Simulation summary

SnZnAg2S3Se in Cm / LDA / average volume per atom 22.4 Å^3/atom
AgTlTe in Pnma / PBEsol / average volume per atom 26.8 Å^3/atom [lab value: volume 27.44 Å³/atom (diffraction)]
SnSb2As in Pmm2 / HSE06 / average volume per atom 27.9 Å^3/atom
AuCo2Fe2Ti in Imm2 / r²SCAN+rVV10 (remark: doubtful) / average volume per atom 12.9 Å^3/atom
AgTlSe2 in C2/m / PBEsol / average volume per atom 22.6 Å^3/atom [lab value: AgTlSe2 (P-31m): volume 28.01 Å³/atom (diffraction)]
Ge4Sn3C in Pm / r²SCAN+SOC / average volume per atom 23.9 Å^3/atom
SiGe in R3, at 2.5 gigapascals / BLYP / average volume per atom 20.8 Å^3/atom
platinum monogermanide in P213 / LDA / average volume per atom 15.7 Å^3/atom [lab value: PtGe (Pnma): volume 16.14 Å³/atom (diffraction)]